Computed values

According to DFT-HSE06, Cs2MgZnAg2S4 (C222) has a mass per unit volume of 4.194 g/cc, a ⟨dNN⟩ of 2.629 Å, an a-axis length of 6.148 Å, a lattice constant b of 14.16 Å, a lattice constant c of 6.362 Å and a mean Mg–neighbor distance (4 nearest neighbors) of 2.460 Å.

At the DFT-r2SCAN level, In2NSb (Pmc21) shows a mass per unit volume of 6.356 g/cc, a ⟨dNN⟩ of 2.358 Å, an a-axis length of 4.005 Å, a lattice constant b of 7.158 Å, a lattice constant c of 6.660 Å and a mean N–neighbor distance (4 nearest neighbors) of 2.228 Å.

At the DFT-r2SCAN level, AlGa3Ge2O10 (Cm) shows a mass per unit volume of 5.330 g/cc, a ⟨dNN⟩ of 1.863 Å, an a-axis length of 9.681 Å, a lattice constant b of 3.641 Å, a lattice constant c of 9.570 Å and a conventional unit cell angle β of 90.58 °.

According to DFT-HSE06, PtGeSe (Pca21) has a mass per unit volume of 10.49 g/cc, a ⟨dNN⟩ of 2.461 Å, an a-axis length of 6.023 Å, a lattice constant b of 6.076 Å, a lattice constant c of 5.996 Å and a mean Ge–neighbor distance (4 nearest neighbors) of 2.467 Å. Experimentally, PtGeSe (Pca21) has a density of 10.52 g/cm³ (orthorhombic, X-ray density) and a = 6.015, b = 6.072, c = 5.992 Å (on the paper's own axes).